DFT results

Q: What does DFT (PBEsol) give for K2PtSe2 (Immm) (on the lattice of K2PtS2) (remark: without LO-TO splitting)?
A: The highest zone-center phonon is 246 cm-1.

Task: estimate the DFT (PBEsol) result for Rb2WO2F4 (C2/m, no. 12) (on the lattice of K2WO2F4) (remark: without LO-TO splitting).
Answer: highest zone-center phonon 865 cm-1

Q: What does MACE-MPA-0 (machine-learned potential) give for Mg4SiGeO8 (F-43m, no. 216) (remark: without LO-TO splitting)?
A: The highest zone-center phonon is 745 cm-1.

Q: What does PET-MAD-S 1.6 (machine-learned potential) give for Mo4S7Te (R3m, no. 160) (remark: without LO-TO splitting)?
A: The highest zone-center phonon is 445 cm-1.

Task: estimate the DFT (PBEsol) result for wurtzite CdO (+4.5% biaxial strain in the (10-10) plane) (remark: without LO-TO splitting).
Answer: highest zone-center phonon 437 cm-1
Experimentally, unstrained CdO (rocksalt, Fm-3m) has a highest zone-centre phonon of 262 cm⁻¹ (infrared measurements).

Q: What does DFT (PBEsol) give for LaIrSiC (P4/nmm, no. 129) (remark: without LO-TO splitting)?
A: The highest zone-center phonon is 823 cm-1.

Q: What does DFT (PBEsol) give for Ca4Mn4Sn3Ge (I4mm, no. 107) (remark: not the ground state; without LO-TO splitting)?
A: The highest zone-center phonon is 229 cm-1.

Task: estimate the DFT (PBEsol) result for PbGeSi3 (R3m, no. 160) (on the lattice of SnGeSi3) (remark: without LO-TO splitting).
Answer: highest zone-center phonon 471 cm-1

Task: estimate the DFT (r2SCAN) result for KAuO2 (Cmcm, no. 63) (-1.5% biaxial strain in the (001) plane) (remark: without LO-TO splitting).
Answer: highest zone-center phonon 615 cm-1

Q: What does DFT (PBEsol) give for Na2MgHgF6 (R3, no. 146) (remark: without LO-TO splitting)?
A: The highest zone-center phonon is 447 cm-1.

Q: What does optPBE-vdW give for Pb3SnS2Se2 (Cmmm) (at 6 GPa) (remark: without LO-TO splitting)?
A: The highest zone-center phonon is 236 cm-1.

Q: What does DFT (r2SCAN) give for LaYMo2N6 (Pm, no. 6) (remark: without LO-TO splitting)?
A: The highest zone-center phonon is 944 cm-1.